formula	space group	system	lab value	method	result
tetragonal La10Te19	P42/n	-	-	r2SCAN+rVV10	G 30 GPa; Young's modulus 77 GPa
orthorhombic Sr(N3)2	Fddd	-	density = 2.73 g/cm³	r2SCAN+rVV10	density 2.80 g/cm³; energy above the convex hull of competing phases 45 meV/atom; cohesive energy 4.67 eV atom⁻¹
orthorhombic KBaVO4	Pnma	-	-	r2SCAN meta-GGA	ΔH_f -2.89 eV atom⁻¹
orthorhombic Fe3Pd8	Cmmm	-	-	r2SCAN meta-GGA	ΔH_f -0.15 eV atom⁻¹
monoclinic SrCaLaBiO6	Pc	-	-	r2SCAN+rVV10	compression modulus 123 GPa
monoclinic K2Nb3Br9 (11-2)	C2/m	-	-	r2SCAN+rVV10	surface energy 0.24 J/m2
tetragonal PrIrAl6 (102)	P4/mmm	-	-	r2SCAN meta-GGA	work function φ 4.37 eV
YCuSi	P63/mmc	-	-	DFT (PBEsol)	ΔH_f -0.73 eV atom⁻¹
orthorhombic BaSc2Te4	Pnma	-	-	r2SCAN+rVV10	ΔH_f -1.67 eV atom⁻¹
chalcopyrite CuInS2	I-42d	-	volume = 21.22 Å³/atom (diffraction)	r2SCANh	V/N 21.2 Å^3/atom
Bi3InTa4O16	P1	-	-	r2SCAN+rVV10	conduction-band density of states effective mass 4.86 m₀; valence-band DOS effective mass 4.52 m₀; closest approach in energy of the next band to the lowest conduction band in the vicinity of the CBM 0.05 eV; lightest principal electron mass 1.74 m₀; largest principal value of the conduction-band effective mass tensor 3.05 m₀; splitting between the spin-up and spin-down conduction band minima 0.00 eV
trigonal Ge2As2Se5	P-3m1	-	-	vdW-DF-cx	V/N 22.2 Å^3/atom
La3Pd2Cu9	Immm	-	-	r2SCAN meta-GGA	compression modulus 97 GPa
rhombohedral Y3BiO6	R-3	-	-	HSE06 hybrid DFT	calculated smallest direct band-gap energy E_g,dir 3.86 eV; calculated fundamental gap including spin–orbit effects 3.41 eV; density 6.15 g/cm³; energy above the convex hull of competing phases 94 meV/atom
orthorhombic K2MnO3	Cmcm	-	-	r2SCAN meta-GGA	G 26 GPa; Young's modulus 68 GPa
monoclinic BiInS2	P21/m	-	-	r2SCAN meta-GGA	density 5.97 g/cm³; energy above the convex hull of competing phases 19 meV/atom; cohesive energy 3.20 eV atom⁻¹; N(E_F) 0.01 per eV per atom
Pb4InTe5	C2/m	(101) surface	-	r2SCAN meta-GGA	r²SCAN adsorption energy E_ads of molecularly adsorbed H2O -0.38 eV
monoclinic Ca15Cu16CoO32	C2/m	-	-	r2SCAN+U	density 4.91 g/cm³; energy above the convex hull of competing phases 34 meV/atom
monoclinic K3AlTe3	P21/c	-	-	HSE06 hybrid DFT	calculated smallest direct band-gap energy E_g,dir 3.13 eV; calculated fundamental gap including spin–orbit effects 2.90 eV
tetragonal AgHg2GaTe4	I-42m	-	-	evGW0 from r2SCAN	smallest direct gap from eigenvalue self-consistent GW0 0.48 eV
monoclinic FeGe	-	As as a dilute alloying solute	-	r2SCAN meta-GGA	E_sol(As) 0.11 eV; solution enthalpy ΔH_sol of As at the solid solubility limit 0.26 eV; change in supercell volume due to one As atom 1.6 Å³; heat of solution at saturation minus that from the element 0.15 eV
rhombohedral LaGaO3	R-3c	-	volume = 11.91 Å³/atom (diffraction)	HSE06 hybrid DFT	V/N 11.8 Å^3/atom
1T-ZrS2	P-3m1	-	density = 3.87 g/cm³ (hexagonal)	optB86b-vdW	density 3.83 g/cm³; energy above the convex hull of competing phases -40 meV/atom
InHf3N2	P63/mmc	(10-12) surface	-	DFT-LDA	surface energy 1.95 J/m2